Q: What does PBE+D3(BJ) give for ZrTe2 (space group P-3m1) (-2% biaxial strain in the (0001) plane)?
A: The strain perpendicular to the (0001) plane is 1.025 %.

Measurements on Ga2O3 (C2/m) find a band gap of 4.9 eV (direct).
Q: What does HSE06@PBE give for beta-Ga2O3?
A: The calculated band-gap energy is 4.01 eV.

In the lab, CsPbBr3 (Pm-3m) shows a volume of 40.45 Å³/atom (diffraction).
Q: What does DFT-PBEsol give for cubic CsPbBr3 (space group Pm-3m)?
A: The average volume per atom is 40.4 Å^3/atom.

Q: What does DFT-PBEsol give for HfTa4C5 (space group R-3m) (biaxial ε∥ = +0.5%, (0001) plane)?
A: The strain perpendicular to the (0001) plane is -0.357 %.